Calculated properties

Compound & Space group & Case & Method & Result & experimental value \\
\hline
triclinic C18H12N2S2 & P-1 & at p = 8 GPa & r2SCAN+D3(BJ) & cell parameter a 3.212 Å; b 7.201 Å; c-axis length 12.05 Å; ρ 1.938 g cm⁻³; mean NN distance 1.177 Å; minimum first-shell distance around S 1.660 Å & - \\
monoclinic C28H20N2O4 & C2/c & - & r2SCAN+D3(BJ) & cell parameter a 23.28 Å; b 5.301 Å; c-axis length 17.30 Å; ρ 1.489 g cm⁻³; mean NN distance 1.159 Å; lattice parameter β (conventional cell) 110.4 deg & a = 23.385, b = 5.364, c = 17.487 Å (single crystal, 123 K, single-crystal X-ray diffraction, on the paper's own axes) \\
orthorhombic SrSnO3 (strontium stannate) & Imma & at p = 7.5 GPa & HSE & cell parameter a 5.632 Å; b 7.928 Å; c-axis length 5.692 Å; ρ 6.647 g cm⁻³; mean NN distance 2.114 Å; minimum first-shell distance around O 2.028 Å & SrSnO3 (orthorhombic, Pnma) at ambient pressure: density 6.56 g/cm³ (powder, X-ray density) \\
triclinic C6H16O4P2 & P-1 & at p = 4 GPa & HSE06+D3 & cell parameter a 4.555 Å; b 6.120 Å; c-axis length 8.145 Å; ρ 1.706 g cm⁻³; mean NN distance 1.116 Å; minimum first-shell distance around C 1.090 Å & C6H16O4P2 (P-1): a = 5.109, b = 6.242, c = 8.88 Å (single crystal, 294.2 K, single-crystal X-ray diffraction, on the paper's own axes) \\
rhombohedral Ca-Sn-Bi compound CaSn2Bi2 & R-3m & -2% (10-10) biaxial strain & r²SCAN & cell parameter a 4.563 Å; c-axis length 26.86 Å; ρ 7.278 g cm⁻³; mean NN distance 3.067 Å; minimum first-shell distance around Bi 3.022 Å; longest Bi–neighbour distance in the first coordination sphere 3.266 Å & - \\
orthorhombic Ca3SiO & Imma & [010] axis strained uniaxially by +1% & HSE & cell parameter a 6.644 Å; b 9.507 Å; c-axis length 6.664 Å; ρ 2.593 g cm⁻³; mean NN distance 2.513 Å; minimum first-shell distance around Si 3.098 Å & Ca3SiO (Imma): a = 6.668, b = 9.43, c = 6.668 Å (single crystal, 295 K, single-crystal XRD, on the paper's own axes) \\
trigonal hafnium nickel silicide Hf2Ni12Si7 & P-3 & - & r²SCAN & cell parameter a 9.148 Å; c-axis length 3.512 Å; ρ 8.206 g cm⁻³; mean NN distance 2.307 Å & - \\
hexagonal strontium rhodium tin arsenide SrRh6Sn3As & P-6m2 & - & r²SCAN & cell parameter a 7.506 Å; c-axis length 4.011 Å; ρ 9.638 g cm⁻³; mean NN distance 2.618 Å & - \\
trigonal TiSi3NbC5 & P3m1 & [0001] axis strained uniaxially by +1% & r²SCAN & cell parameter a 3.176 Å; c-axis length 13.44 Å; ρ 4.030 g cm⁻³; mean NN distance 1.938 Å; minimum first-shell distance around Nb 2.023 Å; longest Nb–neighbour distance in the first coordination sphere 2.187 Å & - \\
SrMgZnSi2 & P42/mmc & - & GGA-PBEsol & cell parameter a 4.336 Å; c-axis length 10.79 Å; ρ 3.824 g cm⁻³; mean NN distance 2.676 Å & - \\
orthorhombic Nb-Pt compound NbPt3 & Pmmn & +1% (001) biaxial strain & r²SCAN & cell parameter a 4.636 Å; b 5.628 Å; c-axis length 4.856 Å; ρ 17.77 g cm⁻³; mean NN distance 2.777 Å; minimum first-shell distance around Pt 2.776 Å & NbPt3 (Pmmn): a = 4.564, b = 5.534 Å (cell quoted from ICSD 645212, on the paper's own axes) \\
hexagonal Nb-Cr-Pt compound Nb2CrPt9 & P63/mmc & - & GGA-PBE & cell parameter a 5.623 Å; c-axis length 13.81 Å & - \\
orthorhombic Mg4SSe2Te & C222 & - & r²SCAN & cell parameter a 5.980 Å; b 18.05 Å; c-axis length 11.96 Å; ρ 3.203 g cm⁻³; mean NN distance 2.539 Å; minimum first-shell distance around S 2.470 Å & - \\
orthorhombic zirconium tantalum molybdenum sulfide ZrTaMo2S8 & Pmm2 & +2% (010) biaxial strain & r2SCAN+rVV10 & cell parameter a 3.367 Å; b 12.17 Å; c-axis length 5.885 Å; ρ 4.963 g cm⁻³; mean NN distance 2.454 Å; minimum first-shell distance around Zr 2.526 Å & - \\
monoclinic CHN5O3 & Cc & - & HSE06+D3 & cell parameter a 8.020 Å; c-axis length 6.315 Å; ρ 1.917 g cm⁻³; mean NN distance 1.221 Å; lattice parameter β (conventional cell) 100.2 deg & a = 7.995, b = 9.14, c = 6.227 Å (single crystal, 173 K, single-crystal X-ray diffraction, on the paper's own axes) \\
tetragonal Cd-Pt-Pd compound CdPt5Pd2 & I4/mmm & - & r²SCAN & cell parameter a 3.957 Å; c-axis length 15.88 Å; ρ 17.37 g cm⁻³; mean NN distance 2.763 Å; minimum first-shell distance around Pd 2.751 Å; longest Pd–neighbour distance in the first coordination sphere 2.817 Å & - \\
rhombohedral palladium silicide Pd3Si4 & R-3m & -1.2% (0001) biaxial strain & r²SCAN & cell parameter a 3.753 Å; c-axis length 26.79 Å; ρ 6.579 g cm⁻³; mean NN distance 2.482 Å; minimum first-shell distance around Si 2.456 Å; longest Si–neighbour distance in the first coordination sphere 2.568 Å & - \\
NiAs-type PtSn & - & +1.5% (11-20) biaxial strain & r²SCAN & cell parameter a 4.170 Å; c-axis length 5.564 Å; ρ 12.65 g cm⁻³; mean NN distance 2.762 Å; minimum first-shell distance around Sn 2.762 Å; longest Sn–neighbour distance in the first coordination sphere 2.766 Å & unstrained PtSn (NiAs type (B8), P63/mmc): a = 4.11, c = 5.44 Å; unstrained PtSn (niggliite, nickeline group, P63/mmc): density 13.18 g/cm³ \\
tetragonal ordered Hf0.75Zr0.25O2 & P-4m2 & -3% (110) biaxial strain & GGA-PBEsol & cell parameter a 3.530 Å; c-axis length 9.977 Å; ρ 10.09 g cm⁻³; mean NN distance 2.063 Å; minimum first-shell distance around Zr 2.071 Å; longest Zr–neighbour distance in the first coordination sphere 2.071 Å & - \\
Fe5Pt4Ni & P4/mmm & - & GGA-PBEsol & cell parameter a 2.659 Å; c-axis length 18.30 Å; ρ 14.36 g cm⁻³; mean NN distance 2.607 Å; minimum first-shell distance around Fe 2.491 Å; longest Fe–neighbour distance in the first coordination sphere 2.660 Å & - \\
Ta3VMn4Co8 & Pm-3m & +1.5% biaxial strain in the (111) plane & GGA-PBEsol & cell parameter a 5.864 Å; ρ 10.59 g cm⁻³; mean NN distance 2.483 Å; minimum first-shell distance around Co 2.451 Å; longest Co–neighbour distance in the first coordination sphere 2.997 Å; (111) out-of-plane strain -1.042 % & - \\
orthorhombic titanium ruthenium silicide TiRuSi & Pnma & -4.5% (001) biaxial strain & r²SCAN & cell parameter a 5.846 Å; b 3.799 Å; c-axis length 7.497 Å; ρ 7.063 g cm⁻³; mean NN distance 2.457 Å; minimum first-shell distance around Ru 2.377 Å & - \\
AgSnZnMnSe4 & C2 & spins parallel & GGA-PBEsol & cell parameter a 8.262 Å; b 11.99 Å; c-axis length 5.842 Å; ρ 5.379 g cm⁻³; mean NN distance 2.507 Å & - \\
C9H5N & P-1 & - & HSE06+D3 & cell parameter a 3.897 Å; b 8.874 Å; c-axis length 10.23 Å; ρ 1.229 g cm⁻³; mean NN distance 1.146 Å & - \\
monoclinic SnS (tin(II) sulfide) & P21/m & -2% (001) biaxial strain & r2SCAN+rVV10 & cell parameter a 4.168 Å; b 3.935 Å; c-axis length 6.057 Å; ρ 5.305 g cm⁻³; mean NN distance 2.617 Å; minimum first-shell distance around Sn 2.617 Å & unstrained SnS (herzenbergite, Pnma): density 5.197 g/cm³ (calculated from cell, X-ray) \\
Sc3GaAl2N6 & Cm & -0.8% uniaxial strain along [001] & r²SCAN & cell parameter a 11.40 Å; b 3.369 Å; c-axis length 7.636 Å; ρ 3.906 g cm⁻³; mean NN distance 1.960 Å; minimum first-shell distance around Sc 2.029 Å & - \\
BiTlF6 & Fm-3m & - & HSE & cell parameter a 8.832 Å; ρ 5.084 g cm⁻³; mean NN distance 2.176 Å; minimum first-shell distance around F 2.165 Å; longest F–neighbour distance in the first coordination sphere 2.251 Å & - \\
K4TaNb3N8 & P-4 & - & r²SCAN & cell parameter a 5.838 Å; c-axis length 8.604 Å; ρ 4.123 g cm⁻³; mean NN distance 2.172 Å & - \\
orthorhombic calcium copper oxide CaCuO2 & Cmmm & -3% (010) biaxial strain & r²SCAN & cell parameter a 5.230 Å; b 11.13 Å; c-axis length 3.055 Å; ρ 5.064 g cm⁻³; mean NN distance 2.038 Å; minimum first-shell distance around O 1.916 Å & - \\
orthorhombic lanthanum indate & - & +1.2% (001) biaxial strain & r²SCAN & cell parameter a 6.029 Å; b 8.357 Å; c-axis length 5.667 Å; ρ 7.019 g cm⁻³; mean NN distance 2.215 Å; minimum first-shell distance around La 2.374 Å & LaInO3 (Pnma): a = 5.92, b = 8.2, c = 5.71 Å (polycrystal, 95% dense, powder X-ray diffraction, on the paper's own axes) \\
orthorhombic CTe2 (carbon ditelluride) & Cmce & at p = 6 GPa & r2SCAN+D3(BJ) & cell parameter a 5.698 Å; b 5.651 Å; c-axis length 8.586 Å; ρ 6.420 g cm⁻³; mean NN distance 1.929 Å; minimum first-shell distance around C 1.929 Å & - \\
hexagonal Y-Pd-In compound Y3Pd2In3 & P-62m & -0.8% (0001) biaxial strain & r²SCAN & cell parameter a 7.619 Å; c-axis length 3.689 Å; ρ 7.378 g cm⁻³; mean NN distance 2.959 Å; minimum first-shell distance around Y 2.939 Å; longest Y–neighbour distance in the first coordination sphere 2.939 Å & - \\